BeCd2HgTe4 [I-42m, #121]
functional: a thermal average over PBEsol's bands (fitted to HSE06's, with spin-orbit coupling)
hole conductivity effective mass (HSE06 bands): 0.543 m0

BrSTi [Pmmn, #59]
functional: r2SCAN+rVV10, from the optical spectrum
plasma frequency of the Drude term: 1.54 eV

InS [Pnnm, #58]
functional: HSE06
volume per atom: 25.5 Å3/atom
observed: volume = 23.29 Å³/atom (diffraction)

Be [R-3m]
functional: vdW-DF3-opt2
formation energy per atom: 0.02 eV atom⁻¹

O6Se2Zr [R-3, #148]
functional: DD-RSH-CAM with spin-orbit coupling
calculated energy gap: 6.73 eV

Ge5P6Se18Sr [Pc, #7]
functional: r2SCAN, on the structure from r2SCAN+rVV10
high-frequency dielectric constant calculated with r2SCAN: 7.99

Co2SnTeZr2 [R3m, #160]
functional: r2SCAN+rVV10
calculated energy gap: 1.06 eV

Al3Te5 [P21/c, #14]
functional: r2SCAN
bulk modulus B: 23 GPa